1. ordered Sc0.625In0.375N (P2/m), V_Sc^{×} defect (site 2 of 4), vs. pure elements, 32 atoms/cell: DFT (PBEsol) energy of formation 9.19 eV
2. 14H-PbI2 (P3m1), 2D sheet, 3-layer slab: TASK calculated minimum direct band gap 3.790 eV; vs expt.: PbI2 (R-3m): band gap = 2.8 eV (film, 2 layers, scanning tunnelling spectroscopy)
3. Rb5Co2O4 (P-1), Fe_Co defect (3-fold site), sublattice concentration 1/8: r2SCAN meta-GGA M_tot per cell 21 μ_B, maximum local spin moment 3.169 μ_B
4. (001) Ca4Mg surface (I4/m), t_film = 10.0 Å: r²SCAN+rVV10 E_vac − EF 2.84 eV
5. SrCaZn2Si2 (P-3m1): r2SCAN meta-GGA ΔHf -0.52 eV per atom
6. Mo4As3P (Pm), Sb substituting for As (site 1 of 3), 1 in 12: vdW-DF2 (remark: doubtful: it includes the strain energy of another functional's geometry) ΔE_sub 1.15 eV
7. PtGeTe (P2_13): HSE06 hybrid DFT (remark: doubtful: it includes the strain energy of another functional's geometry) ΔHf -0.57 eV per atom
8. HfTi2In (P4/mmm), Zn_In defect, sublattice concentration 1/8: r²SCAN+rVV10 ΔE_sub 0.40 eV